compound; symmetry; case; method; remark; result; lab value
NbVFe2; P4/mmm; (110) surface, 7.9 Å film; r²SCAN; doubtful: it includes the strain energy of another functional's geometry; E_surf 2.39 J/m²; -
tetragonal Pd2CuAl intermetallic; I4/mmm, No. 139; (1 0 0) slab, film 6.0 angstroms in thickness; MS0; -; work function φ 4.60 eV; -
PtPdAgGa; P4mm; Pb substituting for Ga, 1 in 8; PBEsol; -; substitution energy E_sub 2.49 eV; -
4H-SnS2; P63mc; Lu substituting for Sn, 1 in 8; HSE06+D3(BJ); -; "calculated largest spacing between adjacent energy levels near the Fermi level 1.361 eV; calculated occupied-unoccupied gap 0.000 eV"; undoped SnS2 (4-layer polytype, P63mc): band gap 2.22 eV (optical absorption)